Simulation summary

According to r²SCAN, Sr2Mg2Au (C2/c) has a volume of 31 Å^3/atom.

According to r²SCAN, triclinic TiPd<sub>4</sub>Cu<sub>5</sub> (P-1) has a volume of 13 Å^3/atom.

According to r²SCAN, rhombohedral LaNiSi<sub>2</sub> (R-3m) has a volume of 18 Å^3/atom.

At the r²SCAN level, hexagonal PuAl3 (P63/mmc) shows a volume of 19 Å^3/atom.

According to r²SCAN, U3Cu4Ge4 (Immm) has a volume of 18 Å^3/atom.

According to r²SCAN, LaCu5Zn7 (Imm2) has a volume of 15 Å^3/atom.

According to r²SCAN+rVV10, trigonal SrMg<sub>2</sub>BiSb (P3m1) has a volume of 31 Å^3/atom.

At the r²SCAN+rVV10 level, rhombohedral LaMo<sub>6</sub>Te<sub>8</sub> (R-3) shows a volume of 25 Å^3/atom.

According to r²SCAN, Li3LaBi2 (P-3m1) has a volume of 25 Å^3/atom. In experiments on Li3LaBi2 (P-3m1), the volume is 24.06 Å³/atom (200 K, diffraction).

At the r²SCAN+rVV10 level, trigonal ZnN<sub>2</sub>F<sub>2</sub> (P-3m1) shows a volume of 14 Å^3/atom.

According to r²SCAN+U, Li2MnHfO4 (I-4m2) has a volume of 10 Å^3/atom.

At the r²SCAN+rVV10 level, triclinic C<sub>13</sub>H<sub>16</sub>Ru (P-1) shows a volume of 8 Å^3/atom. As measured, it has a volume of 8.54 Å³/atom (100 K, diffraction).